{"formula": "MnTe2Zn", "sg": "No. 8", "xc": "DFT (PBE)", "energy of formation [eV per atom]": -0.47}
{"formula": "Pb4Se3Sn2Te3", "sg": "No. 8", "xc": "LAK", "remark": "doubtful: it includes the strain energy of another functional's geometry", "energy of formation [eV per atom]": -0.41}
{"formula": "F6HgV", "sg": "No. 132", "xc": "PBE+U", "energy of formation [eV per atom]": -2.50}
{"formula": "Br2P2VW", "sg": "No. 187", "xc": "DFT (PBE)", "remark": "doubtful: it includes the strain energy of another functional's geometry", "energy of formation [eV per atom]": -0.21}
{"formula": "MoReSe4", "sg": "No. 160", "xc": "rev-vdW-DF2", "energy of formation [eV per atom]": -0.38}
{"formula": "Mo3S8W", "sg": "No. 194", "xc": "PET-OMat-S+D3(BJ) (machine-learned potential)", "energy of formation [eV per atom]": -1.00}
{"formula": "Cl5CsPbSn", "sg": "No. 69", "xc": "DFT-LDA", "remark": "doubtful: it includes the strain energy of another functional's geometry", "energy of formation [eV per atom]": -1.49}
{"formula": "Sr2FeNiO6", "sg": "P4/mmm", "xc": "AM05", "remark": "doubtful: it includes the strain energy of another functional's geometry", "energy of formation [eV per atom]": -1.74}
{"formula": "HfMoN2", "sg": "No. 174", "xc": "MS2", "remark": "doubtful: it includes the strain energy of another functional's geometry", "energy of formation [eV per atom]": -1.17}
{"formula": "B4Pt5", "sg": "No. 194", "xc": "DFT (PBE)", "remark": "doubtful: it includes the strain energy of another functional's geometry", "energy of formation [eV per atom]": 0.00}
{"formula": "SnReS2Se2", "sg": "P3m1", "xc": "PBE+D3(BJ)", "energy of formation [eV per atom]": -0.15}
{"formula": "VPt2Te6", "case": "sheet", "xc": "DFT (PBEsol)", "remark": "doubtful: it includes the strain energy of another functional's geometry", "energy of formation [eV per atom]": -0.19}
{"formula": "Mo2Se6Te2TiW", "sg": "No. 8", "xc": "PBE+D3(BJ)", "energy of formation [eV per atom]": -0.57}
{"formula": "platinum dialuminide", "sg": "No. 164", "xc": "DFT (PBEsol)", "energy of formation [eV per atom]": -0.56, "measured": "PtAl2 (Fm-3m): formation enthalpy -252 kJ/mol (quoted from the de Boer and Pretorius compilations)"}
{"formula": "YAl3O6", "sg": "C2/m", "xc": "DFT (PBEsol)", "remark": "doubtful: it includes the strain energy of another functional's geometry", "energy of formation [eV per atom]": -3.14}
{"formula": "MoS4W", "sg": "No. 187", "xc": "PET-OMAD-S (machine-learned potential)", "remark": "doubtful: it includes the strain energy of another functional's geometry", "energy of formation [eV per atom]": -0.94}
{"formula": "MgTe2Zn", "sg": "No. 156", "xc": "DFT (PBEsol)", "energy of formation [eV per atom]": -0.59}
{"formula": "Al2GaInSe6", "sg": "No. 8", "xc": "MACE-MPA-0 (machine-learned potential)", "energy of formation [eV per atom]": -0.65}
{"formula": "Si3C2Ge", "sg": "P3m1", "xc": "rev-vdW-DF2", "energy of formation [eV per atom]": 0.11}
{"formula": "L12 NbRh3", "xc": "DFT (PBE)", "energy of formation [eV per atom]": -0.54}
{"formula": "YScBN3", "sg": "P3m1", "xc": "PET-OMat-S (machine-learned potential)", "energy of formation [eV per atom]": -0.60}
{"formula": "Pt4Ge3Si3", "sg": "Pm", "xc": "DFT (PBE)", "remark": "doubtful: it includes the strain energy of another functional's geometry", "energy of formation [eV per atom]": -0.46}
{"formula": "CGe7Si6Ta2", "sg": "No. 156", "xc": "DFT (PBE)", "remark": "doubtful: it includes the strain energy of another functional's geometry", "energy of formation [eV per atom]": 0.50}
{"formula": "Ga6MgMn6", "sg": "No. 191", "xc": "MACE-MPA-0 (machine-learned potential)", "energy of formation [eV per atom]": -0.14}
{"formula": "CdPbTe2", "sg": "No. 160", "xc": "DFT (PBEsol)", "energy of formation [eV per atom]": -0.22}
{"formula": "ReS8TaTi2", "sg": "No. 10", "xc": "DFT (r2SCAN)", "remark": "doubtful: it includes the strain energy of another functional's geometry", "energy of formation [eV per atom]": -1.11}
{"formula": "MnFe2PtPd8", "sg": "Pmm2", "xc": "PET-OMat-S (machine-learned potential)", "energy of formation [eV per atom]": -0.17}
{"formula": "Al8Cu4La", "sg": "No. 139", "xc": "rSCAN", "remark": "doubtful: it includes the strain energy of another functional's geometry", "energy of formation [eV per atom]": -0.33}
{"formula": "Ga3TeSeS", "case": "sheet", "xc": "revPBE", "remark": "doubtful: it includes the strain energy of another functional's geometry", "energy of formation [eV per atom]": -0.51}
{"formula": "Se4Te2Ti3", "case": "nanosheet", "xc": "rev-vdW-DF2", "energy of formation [eV per atom]": -0.98}
{"formula": "MoTaW2", "sg": "No. 15", "xc": "PET-OMat-S (machine-learned potential)", "energy of formation [eV per atom]": -0.08}
{"formula": "GeSb2SeTe3", "sg": "No. 160", "xc": "rVV10", "energy of formation [eV per atom]": -0.13}